zircon-type HoPO4: calculated and measured properties

### Young's modulus
| source | value | notes |
|---|---|---|
| r2SCAN | 184 GPa | calculated |
| HSE06 | 179 GPa | calculated |
| B3LYP | 176 GPa | calculated |
| r²SCANh | 187 GPa | calculated |
| r²SCAN+D4 | 187 GPa | calculated |
| PBE | 165 GPa | calculated |
| PBEsol | 177 GPa | calculated |
| RPBE | 150 GPa | calculated |
| LDA | 191 GPa | calculated |
| rev-vdW-DF2 | 174 GPa | calculated |
| PBE0 | 179 GPa | calculated |
| MS2 | 171 GPa | calculated |
| rVV10 | 171 GPa | calculated |
| HSE06+D3 | 187 GPa | calculated |
| measured | 170 GPa | polycrystal, 98% dense |

### Formation energy
| source | value | notes |
|---|---|---|
| LDA | -3.432 eV/atom | calculated |
| BLYP | -3.069 eV/atom | calculated |
| r²SCAN0 | -3.405 eV/atom | calculated |
| HSEsol | -3.302 eV/atom | calculated |
| PBEsol | -3.141 eV/atom | calculated |
| HSE06 | -3.198 eV/atom | calculated |
| optB88-vdW | -3.25 eV/atom | calculated |
| r²SCAN+rVV10 | -3.39 eV/atom | calculated |
| optB86b-vdW | -3.199 eV/atom | calculated |
| PBE0 | -3.212 eV/atom | calculated |
| rVV10 | -3.161 eV/atom | calculated |
| PBE | -3.026 eV/atom | calculated |
| r2SCAN | -3.333 eV/atom | calculated |
| r²SCANh | -3.362 eV/atom | calculated |
| measured | -1972 kJ/mol, or -3.406 eV/atom | formation enthalpy, powder, 298.15 K, oxide-melt solution calorimetry |

### Highest zone-center phonon (calculated without LO-TO splitting)
| source | value | notes |
|---|---|---|
| PBE0 | 1077 cm⁻¹ | calculated |
| r²SCAN0 | 1103 cm⁻¹ | calculated |
| optB86b-vdW | 1030 cm⁻¹ | calculated |
| HSE06 | 1077 cm⁻¹ | calculated |
| optB88-vdW | 1021 cm⁻¹ | calculated |
| r²SCAN+D3 | 1069 cm⁻¹ | calculated |
| MS2 | 1054 cm⁻¹ | calculated |
| r²SCAN, harmonic | 1063 cm⁻¹ | calculated |
| PBEsol | 1042 cm⁻¹ | calculated |
| LDA | 1069 cm⁻¹ | calculated |
| revTPSS | 1039 cm⁻¹ | calculated |
| revPBE | 999 cm⁻¹ | calculated |
| PBE | 1014 cm⁻¹ | calculated |
| rev-vdW-DF2 | 1028 cm⁻¹ | calculated |
| measured | 1055 cm⁻¹ | 295 K, micro-Raman |
| measured | 1057 cm⁻¹ | Raman |